Benchmark for YbNiAl (P-62m)

### Lattice constant c
| source | value | notes |
|---|---|---|
| DFT (r2SCAN) | 3.939 Å | calculated |
| expt. | 3.774 Å | hexagonal ZrNiAl type, 300 K, powder XRD |

### Lattice constant a
| source | value | notes |
|---|---|---|
| DFT (r2SCAN) | 6.796 Å | calculated |
| expt. | 6.961 Å | hexagonal ZrNiAl type, 300 K, powder XRD |